DFT results

Compound  Space group  Case  Theory  Remark  Result
cubic double perovskite Ba2ScTaO6  -  -  DFT (PBE)  -  volume 14.2 A^3/atom
Ba2MnO3  No. 15  -  r2SCAN meta-GGA  -  maximum local magnetic moment 3.60 μB; magnetisation μ0M 0.00 T; energy of the lowest non-ferromagnetic order relative to the ferromagnetic state -182 meV per magnetic atom
BiAuSe2  No. 166  -  r2SCAN+rVV10  -  magnetic moment per atom 0.00 μB per atom
Cu2B3S2  No. 87  -  DFT (PBE)  -  volume 16.0 A^3/atom
LaMnSi  No. 129  transition: Néel  PBE force theorem  -  Curie–Weiss temperature from the magnetic force theorem -388 K
cubic potassium cesium antimonide  -  -  AFQMC on cohesion (against r2SCAN)  -  AFQMC correction to the cohesive energy 0.05 eV atom⁻¹
CsCr2Cl3F3  No. 2  -  r2SCAN+U+rVV10  the magnetic order is undecided  maximum local magnetic moment 3.10 μB; magnetisation μ0M 0.43 T; absolute value of the spin polarization at EF 100 %; energy of the lowest non-ferromagnetic order relative to the ferromagnetic state 4 meV per magnetic atom
cubic SrF2  Fm-3m  -  an estimate of Ce³⁺'s light (PBEsol ΔSCF and a learned potential's force constants)  -  estimated Ce³⁺ Stokes shift 0.08 eV; estimated PL linewidth of each Ce(III) doublet component at T = 300 K 117 meV
KMgCl3  Pm-3m  -  G0W0 with the Bethe-Salpeter equation (from r2SCAN)  -  lowest direct excitonic transition energy from G₀W₀ and the Bethe–Salpeter equation 7.59 eV; theoretical exciton binding energy included in the optical gap 0.80 eV
delafossite copper scandium oxide  No. 166  -  r2SCANh  -  E_form -2.64 eV atom⁻¹
LiCu2As2  No. 12  -  r2SCAN+rVV10  -  density ρ 5.82 g/cm3; energy relative to the most stable decomposition products 17 meV/atom; atomization energy per atom 3.44 eV atom⁻¹; DOS at EF 0.24 per eV per atom
TaOsSb  F-43m  species: O2  r2SCAN meta-GGA  -  energy released on O2 uptake 7.90 eV per molecule; first-step gravimetric O2 capacity 8.1 %
LaCdSbO  No. 129  -  HSE06 hybrid DFT  -  theoretical minimum direct band gap 1.43 eV
ZrTi3Sb2  No. 164  -  r2SCAN meta-GGA  -  theoretical Eg 0.00 eV
cesium hexabromopalladate  No. 225  -  DFT (PBE)  -  theoretical minimum direct band gap 0.81 eV
MgBeF4  No. 63  -  PBE0  -  magnetic moment per atom 0.00 μB per atom